Calculated properties

Calculations on vanadium pentoxide (C2/m) (lattice parameters set to Nb2O5 values) with BLYP yield a computed energy band gap of 0.84 eV. Experimentally, unstrained V2O5 (Pmmn) has an optical gap of 2.31 eV (powder, diffuse reflectance).
With DFT-PBEsol, we obtain for chalcopyrite copper gallium diselenide (I-42d) ((110)-plane biaxial strain: +2.25%) a cell volume per atom of 22.1 A^3/atom. Experimentally, unstrained CuGaSe2 (I-42d) has a volume of 21.76 Å³/atom (293 K, diffraction).
Calculations on TiMo5RuAg (Pmm2) with PET-MAD-S 1.6 (machine-learned potential) yield a cell volume per atom of 15.4 A^3/atom.
Calculations on SnSrK2S4 (I-42m) ((001)-plane biaxial strain: -4.5%) with WC yield a cell volume per atom of 24.1 A^3/atom.
Calculations on FeGe3Se2Te2 (Cm) with PET-OMat-S (machine-learned potential) (remark: not the ground state) yield a cell volume per atom of 24.5 A^3/atom.
With DFT-r2SCAN, we obtain for CdZnP4 (Pc) (+1.5% shear, axes [010] and [001]) a computed energy band gap of 1.63 eV.
Calculations on Y3MgN (Pm-3m) ((001)-plane biaxial strain: -1.5%) with DFT-r2SCAN yield a theoretical density of 4.446 g/cm^3, a ⟨d_NN⟩ of 2.615 Å, a shortest bond length from Mg to its first coordination sphere of 3.399 Å, a distance from magnesium to the furthest atom in its first coordination sphere of 3.443 Å and an out-of-plane strain normal to (001) of 1.060 %.
With PET-MAD-S 1.6 (machine-learned potential), we obtain for ScSeF (Cmcm) a ΔH_f of -2.96 eV/atom.
Calculations on Al2RuCu (Fm-3m) with BEEF-vdW yield a frequency of the lowest Γ-point optical mode (negative values denote imaginary frequencies) of 151.2 cm^-1.
With optB88-vdW, we obtain for SnHgAg2S4 (I-42m) (+1% axial strain in the [001] direction) a cell volume per atom of 25.9 A^3/atom.
With PET-OMat-S (machine-learned potential), we obtain for cristobalite-type aluminum phosphate (I-4) ((001)-plane biaxial strain: -2%) an elastic strain energy of 1.625 meV/atom and an average in-plane normal stress (+ tensile, − compressive) of -0.733 GPa.
With HSE03, we obtain for AlNi2Pd (P4/mmm) a cell volume per atom of 12.7 A^3/atom.
Calculations on delafossite AgInO2 (R-3m) (+2.4% uniaxial strain along [1-100]) with rMS-RPBEl yield a cell volume per atom of 15.4 A^3/atom. In the lab, unstrained AgInO2 (R-3m) shows a volume of 14.63 Å³/atom (diffraction).
With SCAN, we obtain for CsCl-type FeCo a DOS near E_F (about ±0.2 eV) of 0.398 states/eV per atom, an average v_F of 5.994 10⁵ m/s, a spin polarisation near the Fermi level of -34.36 % and a max. atomic spin moment m_s of 2.999 μB. Experimentally, it has an ordered moment of 3 μB (CuZn type, for Fe, ordered state).
Calculations on cubic Ti2MgO4 ((110)-plane biaxial strain: +3%) with DFT (LDA) yield a DOS near E_F (about ±0.4 eV) of 0.608 states/eV per atom, an elastic strain energy of 15.86 meV/atom and an average in-plane normal stress (+ tensile, − compressive) of 8.024 GPa.
With DFT-HSE06, we obtain for SnLiCsBr2Cl4 (C2) a ΔH_f of -1.45 eV/atom.
Calculations on Ag3La2Ba (P4/mmm) with PET-OMat-S (machine-learned potential) yield an elastic stiffness c44 of 13.72 GPa, a Poisson's ratio (Hill) of 0.317, a v_L (polycrystal) of 2.887 km/s, a v_t (polycrystal) of 1.495 km/s and a Θ_D (elastic) of 159.8 K.
With DFT-PBEsol, we obtain for layered lithium niobite (-1% axial strain in the [11-20] direction) a cell volume per atom of 9.4 A^3/atom. Measurements on unstrained LiNbO2 (P63/mmc) find a volume of 9.66 Å³/atom (diffraction).
Calculations on ZnMgSe2 (P3m1) with DFT-r2SCAN yield a ΔH_f of -1.14 eV/atom.
Calculations on FrCsAgGaCl6 (F-43m) with DFT-PBEsol yield a m_e* of 0.25 mₑ.
Calculations on Ag2CO3 (P21/m) (+2.25% shear strain between [001] and [010]) with HISS yield a frequency of the lowest Γ-point optical mode (negative values denote imaginary frequencies) of 19.88 cm^-1.
With PBEsol on HSE06 bands + SOC, we obtain for rutile GeO2 (P42/mnm) (+2% biaxial strain in the (110) plane) an isotropically averaged electron mobility μ_e at 300 K of 458.8 cm²/(V s), a mean mobility of electrons parallel to the strained plane at T = 300 K of 481.9 cm²/(V s) and a mobility of electrons along the normal to the strained plane at T = 300 K of 412.4 cm²/(V s).
Calculations on anti-CdI2-type tantalum hemicarbide ((11-20)-plane biaxial strain: -0.8%) with DFT-HSE06 yield a cell volume per atom of 13.6 A^3/atom. Measurements on unstrained Ta2C (P-3m1) find a volume of 13.77 Å³/atom (293 K, diffraction).
With PET-OMat-S (machine-learned potential), we obtain for Zn2Hg2Cd3Se7 (R3m) (remark: without LO-TO splitting) a highest-frequency Γ mode without LO–TO splitting of 207 cm^-1.
Calculations on Ge3Si3C2 (Cm) with r2SCAN+SOC yield a computed energy band gap of 0.00 eV.
Calculations on HgSn4SeTe4 (R3m) with DFT-PBEsol yield a ΔH_f of -0.26 eV/atom.
With DFT-r2SCAN, we obtain for niobium gallium carbide MAX phase (P6_3/mmc) ((10-10)-plane biaxial strain: +0.8%) a cell volume per atom of 14.6 A^3/atom.
Calculations on cesium chloride (P6_3/mmc) with HSE06+BSE yield a binding energy of the first direct exciton of 1.010 eV, a lowest dipole-allowed exciton energy of 5.093 eV and a refractive index n at 589 nm with electron-hole interaction of 1.702. As measured, CsCl (cubic, Pm-3m) has a refractive index of 1.626 (at 1000 nm).
With optB88-vdW, we obtain for LiO (P-62m) (+3% uniaxial strain along [1-100], other dimensions held) an elastic strain energy of 3.696 meV/atom and a uniaxial stress (+ tensile, − compressive) of 4.641 GPa.
Calculations on AuLu2O2 (I4/mmm) with optB88-vdW yield a ΔH_f of -2.83 eV/atom.
With rVV10, we obtain for Sn2ZrSe4Te2 (P3m1) ((0001)-plane biaxial strain: +0.75%) a cell volume per atom of 28.9 A^3/atom.
With DFT-HSE06, we obtain for Cu2SrTe2 (I4/mmm) a unit-cell parameter a of 4.177 Å, a c-axis length of 14.18 Å, a theoretical density of 6.307 g/cm^3, a ⟨d_NN⟩ of 2.842 Å, a shortest bond length from Cu to its first coordination sphere of 2.678 Å and a distance from copper to the furthest atom in its first coordination sphere of 2.954 Å.